{"formula": "Cd3Zn3S4Se2", "sg": "P3m1", "xc": "DFT-LDA", "orientationally averaged effective hole mass (harmonic average) [m_e]": 0.302}
{"formula": "Pb3SnSe2Te2", "sg": "R3m", "xc": "r²SCAN", "electron effective mass m* [m_e]": 0.15}
{"formula": "β-titanium(III) bromide", "sg": "P6_3/mcm", "case": "2 GPa", "xc": "r2SCAN+D3(BJ)", "remark": "doubtful: the k-mesh, or the interpolation on it, may be too coarse", "magnetization M [μB/atom]": 0.0}
{"formula": "TaPt", "sg": "P4/mmm", "xc": "TM", "DOS near E_F (about ±0.4 eV) [states/eV per atom]": 0.572}
{"formula": "TiMnCoGe", "sg": "F-43m", "xc": "GGA-PBEsol", "bulk modulus B [GPa]": 224}
{"formula": "ordered In0.25Ga0.75Sb0.5As0.5", "sg": "R3m", "xc": "PET-OMAD-S (machine-learned potential)", "remark": "without LO-TO splitting", "maximum zone-center phonon frequency (no LO-TO splitting) [cm-1]": 245}
{"formula": "LiInP", "sg": "P-3m1", "xc": "r²SCAN", "V/N [A^3/atom]": 21}
{"formula": "Ba3Sc2Cu2O5Te2", "sg": "I4/mmm", "xc": "GGA-PBEsol", "remark": "doubtful", "average high-frequency dielectric constant": 7.043, "n_avg (long-wavelength limit, mean over directions)": 2.654}
{"formula": "antiperovskite Sr3PbO", "sg": "Pm-3m", "case": "ε_biax = -1% in the (110) plane", "xc": "r²SCAN", "lowest optical-branch frequency at the BZ center (negative for an imaginary mode) [cm-1]": 66.32}
{"formula": "MgGa2Se2STe", "sg": "P1", "xc": "HSE", "computed energy gap [eV]": 2.7}
{"formula": "Zn2RuGa3", "sg": "R-3m", "xc": "WC", "DOS near E_F (about ±0.2 eV) [states/eV per atom]": 0.247}
{"formula": "ordered NbAs0.5P0.5", "sg": "Imm2", "xc": "HSE", "computed energy gap [eV]": 0.0}
{"formula": "Sn3S2Se2Te2", "sg": "P3m1", "xc": "HSE06+D3(BJ)", "computed energy gap [eV]": 0.0}
{"formula": "SrSnPbTe3", "sg": "Imm2", "xc": "r²SCAN", "remark": "without LO-TO splitting", "maximum zone-center phonon frequency (no LO-TO splitting) [cm-1]": 146}
{"formula": "ordered Mg0.75Cd0.25Te0.25S0.75", "sg": "R3m", "xc": "r²SCAN", "static dielectric constant ε_0": 7}
{"formula": "InTlS2", "sg": "I4/mcm", "xc": "GGA-PBEsol", "V/N [A^3/atom]": 25, "measured": "InTlS2 (P63/mmc): volume = 23.63 Å³/atom (diffraction)"}